Formula & Space group & Case & Functional & Result & measured \\
\hline
ordered Ta0.5Nb0.5O2 & Pmmm, orthorhombic & - & LDA & density of states within about 0.4 eV of the Fermi level 0.421 states/eV per atom & - \\
TaSiC2 & P63mc, hexagonal & Bi dopant on a Si site (BiSi), 1 out of 8 & PBEsol & density of states within about 0.4 eV of the Fermi level 0.336 states/eV per atom & - \\
fcc cobalt metal & - & - & r²SCAN & density of states within about 0.4 eV of the Fermi level 0.741 states/eV per atom; spin polarisation near the Fermi level -66.30 %; largest spin moment on one atom 1.874 μB & Co (cubic close-packed (fcc), nanocrystalline, Fm-3m): ordered moment 1.8 μB (film, 21.6 nm, for Co, 300 K, SQUID magnetometry) \\
LaAu2 & Imma, orthorhombic & neutral Au vacancy defect (VAu), 24-atom supercell & PBE & density of states within about 0.4 eV of the Fermi level 0.745 states/eV per atom & - \\
AcH2 (actinium dihydride) & Fm-3m, cubic & neutral Ac vacancy defect (VAc), 48-atom supercell & r²SCAN & density of states within about 0.4 eV of the Fermi level 0.270 states/eV per atom & - \\
CSi7 & P1, triclinic & neutral Si vacancy defect (VSi) (site 6 of 7), 32-atom supercell, -0.75% in-plane biaxial strain, (001)-oriented in the ordered crystal's frame & GFN1-xTB (tight binding) & density of states within about 0.4 eV of the Fermi level 0.292 states/eV per atom & - \\
PtNiGeSi & P21/m, monoclinic & neutral Pt vacancy defect (VPt), 32-atom supercell & r2SCAN+rVV10 & density of states within about 0.4 eV of the Fermi level 0.353 states/eV per atom & - \\
Si4C3Ge & Amm2, orthorhombic & In dopant on a Si site (InSi) (next to 4 C), 1 out of 16 & PBEsol & density of states within about 0.4 eV of the Fermi level 0.081 states/eV per atom & - \\